Computed values

With PET-MAD-S 1.6 (machine-learned potential), we obtain for Ti<sub>4</sub>Al<sub>3</sub> [P6/mmm, No. 191] an elastic constant C44 of 84.12 GPa, a Poisson's ratio (Hill average) of 0.193, a longitudinal speed of sound in a polycrystal of 7.414 km/s, a transverse speed of sound in a polycrystal of 4.574 km/s and an elastic Debye temperature of 593.3 K. With HSE06, we obtain for Li2NaInCl6 [R3] (-0.8% biaxial strain in the (10-10) plane) a lowest optical phonon at the zone centre (negative if imaginary) of 79.93 cm⁻¹. Calculations on β-MoB ((100) biaxial strain, ε = +2.4%) with r2SCAN (remark: without LO-TO splitting) yield a highest zone-center phonon frequency of 639 cm⁻¹. Calculations on Rb<sub>4</sub>SeTe [R-3m, No. 166] ((11-20) biaxial strain, ε = -1.2%) with r2SCAN yield a lattice constant c of 28.41 Å, a density of 3.222 g/cm³, a mean distance to the nearest neighbour of 3.495 Å, a shortest distance from Se to its first shell of neighbours of 3.440 Å, a longest distance from Se to its first shell of neighbours of 3.564 Å and a strain normal to the (11-20) plane of 1.159 %. Calculations on gurimite (Ba<sub>3</sub>V<sub>2</sub>O<sub>8</sub>) (under an applied pressure of 4 GPa) with r2SCAN (remark: without LO-TO splitting) yield a highest zone-center phonon frequency of 888 cm⁻¹. Calculations on Cd<sub>3</sub>Zn<sub>2</sub>Se<sub>2</sub>Te<sub>3</sub> [Imm2, No. 44] ((010) biaxial strain, ε = -2%) with HSE06 yield a lattice constant a of 4.294 Å, a lattice constant b of 4.479 Å, a lattice constant c of 30.57 Å, a density of 5.697 g/cm³, a mean distance to the nearest neighbour of 2.647 Å and a shortest distance from Te to its first shell of neighbours of 2.655 Å. Calculations on Zr2N2Se [C2/m] with r2SCAN+D3(BJ)+SOC yield a volume of 15.2 Å³ per atom. Calculations on LaZrPd2 [P4/mmm] with HSE06 (remark: doubtful) yield a mean Fermi velocity of 5.041 10⁵ m/s. Calculations on NiAs-type PtSn [P63/mmc] (+1.5% biaxial strain in the (0001) plane) with SG4 yield a volume of 20.4 Å³ per atom. In experiments on unstrained PtSn (P63/mmc), the volume is 19.91 Å³/atom (diffraction). With r2SCAN+D3(BJ), we obtain for Hf<sub>2</sub>VSe<sub>4</sub>Te<sub>2</sub> [P3m1, No. 156] a formation energy of -1.13 eV per atom. Calculations on ScTaC2 [R-3m] with r2SCAN+SOC yield a formation energy of -0.89 eV per atom. Calculations on BaAuIn<sub>3</sub> [I4mm, No. 107] ((110) biaxial strain, ε = -1%) with PBEsol yield a lowest optical phonon at the zone centre (negative if imaginary) of 43.57 cm⁻¹. Calculations on GaAlSb<sub>2</sub> [R3m, No. 160] with r2SCAN yield a shear modulus (Hill average) of 32.95 GPa, a Young's modulus (Hill average) of 82.26 GPa, an energy relative to the P-4m2 structure of -2.12 meV/atom, a Poisson's ratio (Hill average) of 0.248 and a Vickers hardness (empirical estimate) of 4.976 GPa. Experiment gives Al0.5Ga0.5Sb (alloy, F-43m) a Knoop hardness of 335 kgf/mm² (polycrystal). With r2SCAN, we obtain for Mg2HgN2 [C2/m] a density of 6.188 g/cm³, a mean distance to the nearest neighbour of 2.053 Å, a lattice constant a of 11.87 Å, a lattice constant b of 3.860 Å, a lattice constant c of 7.828 Å and a β of the conventional cell of 123.9 °. With HSE06, we obtain for K3SeO4H [P-43m] a calculated band gap of 4.09 eV. With r2SCAN, we obtain for ScCuSi [P6<sub>3</sub>/mmc, No. 194] (remark: doubtful) a lowest optical phonon at the zone centre (negative if imaginary) of -149.5 cm⁻¹. With r2SCAN, we obtain for SrSc<sub>2</sub>Se<sub>4</sub> [Fd-3m, No. 227] a volume of 28.9 Å³ per atom. Calculations on Sn2GeSi [R3m] with LDA yield a bulk modulus of 60 GPa. Calculations on C11b Ti<sub>2</sub>Pd ((100) biaxial strain, ε = -3%) with PET-OMat-S (machine-learned potential) yield a volume of 15.8 Å³ per atom. Experimentally, unstrained Ti2Pd (I4/mmm) has a volume of 16.00 Å³/atom (diffraction). Calculations on ZnSc<sub>4</sub>P<sub>4</sub>S [R3m, No. 160] with MACE-MPA-0 (machine-learned potential) yield an elastic constant C11 of 79.74 GPa, an elastic constant C12 of 59.85 GPa, an elastic constant C13 of 49.95 GPa, an elastic constant C33 of 104.2 GPa and an elastic constant C44 of 4.96 GPa. Calculations on Zr3ScCd4 [I4mm] with PBEsol yield a bulk modulus of 85 GPa. Calculations on Cu<sub>2</sub>MnSiSe<sub>2</sub>Te<sub>2</sub> [Fmm2, No. 42] with HSE06 yield a volume of 24.8 Å³ per atom. Calculations on Ag<sub>2</sub>HgHfSTe<sub>3</sub> [Cm, No. 8] with PET-OMAD-S (machine-learned potential) yield a lowest optical phonon at the zone centre (negative if imaginary) of 21.47 cm⁻¹. With HSE06, we obtain for Ca<sub>3</sub>NAs [P6<sub>3</sub>/mmc, No. 194] a density of 3.126 g/cm³, a mean distance to the nearest neighbour of 2.511 Å, a lattice constant a of 6.617 Å, a lattice constant c of 5.859 Å and a mean distance from the As site to its 12 nearest neighbours of 3.439 Å. With r2SCAN, we obtain for Mg<sub>2</sub>YCo<sub>2</sub> [I4/mmm, No. 139] a density of 4.419 g/cm³, a mean distance to the nearest neighbour of 2.561 Å, a lattice constant a of 4.090 Å, a lattice constant c of 11.47 Å and a mean distance from the Co site to its first shell of neighbours of 2.137 Å. With AK13, we obtain for Ga<sub>3</sub>AlP<sub>3</sub>Sb [Amm2, No. 38] a calculated smallest direct gap of 1.256 eV. Calculations on Mo2VSi3 [Amm2] with MS1 yield a volume of 13.7 Å³ per atom. Calculations on Al<sub>4</sub>N<sub>3</sub>P [Pmm2, No. 25] with PBEsol yield a transverse speed of sound in a polycrystal of 5.130 km/s and an elastic Debye temperature of 735.8 K. Calculations on CsBrF<sub>2</sub> [Pnnm, No. 58] (under an applied pressure of 6 GPa) with DD-r2SCANH yield a calculated band gap of 6.98 eV. With r2SCAN, we obtain for ScZn<sub>3</sub>AlO<sub>6</sub> [R3m, No. 160] a lowest optical phonon at the zone centre (negative if imaginary) of 62.21 cm⁻¹, a mean electronic relative permittivity of 3.820, a long-wavelength refractive index (mean over directions) of 1.954 and a birefringence (extraordinary less ordinary index) of -0.038. Calculations on CuMg<sub>2</sub>As<sub>2</sub>O<sub>8</sub> [P-1, No. 2] with MACE-MPA-0 (machine-learned potential) yield a shear modulus (Hill average) of 37.95 GPa, a Young's modulus (Hill average) of 96.34 GPa, a Poisson's ratio (Hill average) of 0.269, a longitudinal speed of sound in a polycrystal of 5.531 km/s, a transverse speed of sound in a polycrystal of 3.108 km/s and an elastic Debye temperature of 441.6 K. With r2SCAN, we obtain for KInS<sub>2</sub> [I-4m2, No. 119] a mean electron effective mass of 0.27 electron masses.